Calculated properties

PBEsol run on V6Cr5Tl (space group Immm, no. 71) finished: incompressibility = 213 GPa
MVS run on platinum disulphide (PtS2) (space group P6_3mc, no. 186) finished: effective mass of electrons = 0.36 m_e
B1WC run on SrPbH2O2ClBr (space group P3m1, no. 156) finished: calculated energy band gap = 4.07 eV
r2SCAN+D3(BJ) run on Mo3S4Te2 (space group P3m1, no. 156), -3% biaxial strain in the (0001) plane finished: a = 3.180 Å, length of lattice vector c = 20.23 Å, ρ = 6.290 g cm⁻³, ⟨dNN⟩ = 2.493 Å, shortest bond length from Mo to its first coordination sphere = 2.402 Å, largest Mo–ligand distance in the first coordination shell = 2.675 Å
r2SCAN run on CsRb2I3Br6 (space group C2/m, no. 12) finished: average volume per atom = 39.1 Å³/atom
r2SCAN+rVV10 run on HfMo5 (space group Cmmm, no. 65), on the lattice of TiMo5 finished: calculated energy band gap = 0.00 eV
PBEsol run on H4MnO2Cl2 (space group C2/m, no. 12) (remark: not the ground state) finished: average volume per atom = 12.6 Å³/atom [expt.: volume = 13.22 Å³/atom (diffraction)]
DD-r2SCANH run on K2Li4SbAs (space group Pmm2) finished: calculated smallest direct gap = 1.804 eV, median energy of optical transitions = 4.702 eV
evGW0@r2SCAN run on Na2MgZnF6 (space group R3, no. 146) finished: calculated smallest direct gap = 10.34 eV
r2SCAN run on Sn3Ge12Si (space group R3m), +0.8% biaxial strain in the (0001) plane finished: strain perpendicular to the (0001) plane = -0.336 %
r2SCAN run on UPdSn (space group P6/mmm, no. 191) finished: average volume per atom = 20.5 Å³/atom
HSE06 run on RbBiCl6 (space group R-3m, no. 166) finished: ΔEf = -0.92 eV/atom
WC run on Sc4C3P (space group R-3m, no. 166) finished: D(E) averaged from about 0.2 eV below to about 0.2 eV above EF = 0.587 states/eV per atom
PBEsol+DMFT run on CsRbNbCl4Br2 (space group I-4m2, no. 119), -3% uniaxial strain along [001] finished: highest long-lived on-site d-electron moment in the paramagnetic (PM) phase = 0.930 μ_B, maximum equal-time d-shell moment = 1.616 μ_B
r2SCAN run on Sn2S3Se, sheet finished: calculated smallest direct gap = 1.514 eV
PBEsol run on Co2InAg3Ru4 (space group Amm2) finished: D(E) averaged from about 0.2 eV below to about 0.2 eV above EF = 1.067 states/eV per atom, spin polarization near EF = -18.97 %, largest local spin magnetic moment μ_spin = 0.936 μ_B
HSE06 run on Au3In3S3Te2Se (space group Cm, no. 8) (remark: doubtful: this method may have relaxed the cell to another structure than the given one) finished: D(E) averaged from about 0.4 eV below to about 0.4 eV above EF = 0.175 states/eV per atom
PBEsol run on KH2PO3Se (space group Cm, no. 8), +1.2% shear strain between [100] and [010] finished: effective mass of electrons = 0.43 m_e
MACE-MPA-0 (machine-learned potential) run on AgAu3In4O8 (space group Imm2) finished: ΔEf = -1.14 eV/atom
r2SCAN run on Ti5W3CN3 (space group Imm2, no. 44), at 2 GPa finished: a = 6.063 Å, b-axis length = 6.979 Å, length of lattice vector c = 6.985 Å, ρ = 9.493 g cm⁻³, ⟨dNN⟩ = 2.028 Å, shortest bond length from N to its first coordination sphere = 1.997 Å
LDA run on RbNaPb2P2 (space group P3m1, no. 156) finished: calculated smallest direct gap = 0.723 eV
vdW-DF-cx run on WRu3CoSi5 (space group P4mm, no. 99) finished: D(E) averaged from about 0.2 eV below to about 0.2 eV above EF = 0.479 states/eV per atom
PET-OMat-S (machine-learned potential) run on K3SbO4 (space group P-43n, no. 218) finished: average volume per atom = 21.5 Å³/atom
rMS-RPBEl run on ScGaAl2N4 (space group P1, no. 1) (remark: doubtful: it includes the strain energy of another functional's geometry) finished: ΔEf = -1.04 eV/atom